Calculated properties

ordered GaP0.5As0.5 in Pmc21, #26, uniaxial strain ε = +3.6% along [010] by PBE -> energy relative to the unstrained cell 9.953 meV/atom, uniaxial stress, positive in tension 4.077 GPa
InAuPdSn in P3m1, #156 by PBEsol -> lattice constant a 4.191 Å, lattice constant c 5.471 Å, density 10.71 g/cm³, mean distance to the nearest neighbour 2.733 Å
ordered Ga0.25In0.25Al0.5N in P2/m, #10 by LDA -> energy of formation -1.0 eV/atom
Be3CS in P3m1, #156 by PBE+D2 (remark: doubtful) -> mean electron mass 0.37 m_e
rocksalt AgCl by r2SCAN -> volume 21 Å³/atom; vs expt.: volume 21.33 Å³/atom (diffraction)
h-MgO in P63/mmc, #194 by RPBE -> volume 12 Å³/atom; vs expt.: MgO (Fm-3m): volume 9.35 Å³/atom (300 K, diffraction)
HfGeSi2O8 in I-4m2, #119 by PBE -> hole mass (harmonic mean over directions) 2.113 m_e
ordered MoS1.25Se0.75 in Pm, #6, Pm-type order, 35% pairs of dissimilar atoms by PBE+D3(BJ) -> volume 18 Å³/atom
Au4PbGeP4 in Amm2 by PBE -> energy of formation -0.1 eV/atom
CdZnGa4O8 in F-43m by SCAN -> mean electron mass 0.24 m_e
ordered Cd0.5Zn0.5O in R3m, #160, [11-20], [0001] shear strain component = +3.38% by r2SCAN -> calculated smallest direct gap 0.338 eV
ordered W0.5Mo0.5Ni in Pmm2, #25, biaxially strained by -0.8% in the (100) plane by PBEsol -> longest distance from W to its first shell of neighbours 2.705 Å, strain normal to the (100) plane 0.687 %